Calculated properties

FeNi3Rh3 [I4mm], using the FeCo3Ni3 cell parameters by r²SCAN => average DOS within approximately ±0.2 eV of the Fermi level 1.019 states/eV per atom, spin polarisation near the Fermi level -21.39 %, max. atomic spin moment m_s 2.860 μB
hexagonal beryllium nitride, (0001) plane strained biaxially by +1.5% by HSE06 => theoretical band gap 4.72 eV [experiment: Be3N2 (Ia-3): band gap = 3.8 eV (film, ellipsometry)]
W2B [I4/mcm], -1.5% uniaxial strain along [001] by r²SCAN => unit-cell edge length a 5.586 angstrom, unit-cell edge length c 4.689 angstrom, D_calc 17.18 g/cm³, average nearest-neighbor distance 2.370 angstrom, shortest bond length from B to its first coordination sphere 2.345 angstrom, longest B bond length in the first coordination shell 2.383 angstrom [experiment: unstrained W2B (tI12, I4/mcm): a = 5.56 Å; unstrained W2B (tetragonal, I4/mcm): density = 17.09 g/cm³ (theoretical (X-ray) density)]
WNi4Al3 [I4/mmm], +2% uniaxial strain along [001] by PBEsol => average DOS within approximately ±0.2 eV of the Fermi level 0.565 states/eV per atom, strain-induced change in total energy 1.833 meV atom⁻¹, σ (uniaxial, tension positive) 2.159 GPa